Simulation summary

Q: What does r²SCAN give for LaCoZn3 in Pm-3m (at 15 GPa) (remark: doubtful)?
A: The volume is 16.9 Å³ per atom.

Task: estimate the HSE06 result for rhombohedral Ga2Al2BAs5 in R3m (-2.4% [0001] uniaxial strain).
Answer: volume 20.7 Å³ per atom

Task: estimate the HSE06 result for W3Ir2Ni in P4/mmm.
Answer: volume 14.2 Å³ per atom

Q: What does PBEsol give for tetragonal Ba2MoWO8 in I-4?
A: The volume is 16.4 Å³ per atom.

Q: What does LDA give for monoclinic Ga2PAs in Cm ((010) biaxial strain, ε = +2%)?
A: The volume is 21.5 Å³ per atom.

Q: What does r2SCAN+SOC give for B19 MoIr in Pmma?
A: The volume is 14.7 Å³ per atom.
As measured, it has a volume of 14.64 Å³/atom (diffraction).

Task: estimate the Vashishta (force field) result for hexagonal silicon(IV) oxide (SiO2) in P6_322 (-1.6% [11-20] uniaxial strain).
Answer: volume 15.0 Å³ per atom
When unstrained SiO2 (P3221) is measured, the volume is 12.54 Å³/atom (diffraction).

Q: What does PET-OMAD-S+D3(BJ) (machine-learned potential) give for rhombohedral In4Al3NAs6 in R3m?
A: The volume is 23.3 Å³ per atom.